DFT results

BLYP predicts that rhombohedral Mg3AlGaO6 in R3m has a cell volume per atom of 11.6 Å³ per atom.

PET-OMat-S (machine-learned potential) gives monoclinic Cs2PbBr4 in C2/m (+2% (010) biaxial strain) a cell volume per atom of 43.6 Å³ per atom.

revPBE0 predicts that orthorhombic ordered HfSn0.5Si0.5O4 in Cmm2 (constrained to the Hf2SnTiO8 lattice) has a calculated bandgap energy of 4.93 eV.

LDA predicts that tetragonal ordered In0.75Ga0.25P in P-4m2 has a calculated bandgap energy of 0.65 eV. Experimentally, In0.75Ga0.25P (P63mc) has a band gap of 1.6 eV (nanostructure, 10 K, photoluminescence assigned to band-to-band emission).

HSE06 predicts that RbCsMgBrCl3 in I4mm (+2% biaxial strain in the (001) plane) has a calculated bandgap energy of 5.66 eV.

PBE0 gives K2RhO2F in P-3m1 a calculated bandgap energy of 4.05 eV.

r2SCAN predicts that monoclinic Ba4SrN2S2 in C2/m (remark: doubtful) has a mean electronic dielectric constant ε∞ of 5.738 and a direction-averaged n(0) of 2.395.

vdW-DF3-opt2 gives triclinic Ge4RuP4 in P1 (+3% biaxial (001) strain at constant perpendicular cell length) an energy difference ΔE with respect to the unstrained lattice of 24.28 meV per atom and an average in-plane stress (σxx + σyy)/2 (tensile > 0) of 6.689 GPa.

N12 predicts that fluorite CaF2 (+1% (110) biaxial strain) has an energy difference ΔE with respect to the unstrained lattice of 0.772 meV per atom and an average in-plane stress (σxx + σyy)/2 (tensile > 0) of 1.399 GPa.

r2SCAN predicts that monoclinic Hf4NbMoC6 in C2/m (remark: without LO-TO splitting) has a highest phonon wavenumber at q = 0 (without LO–TO splitting) of 701 cm-1.

PBEsol predicts that Ag4IClBr2 in I-4 has a CBM effective mass of 0.18 m0.

SevenNet-0 (machine-learned potential) gives hexagonal Cu6ZnGe in P-6m2 a formation energy from the elements of -0.04 eV atom⁻¹.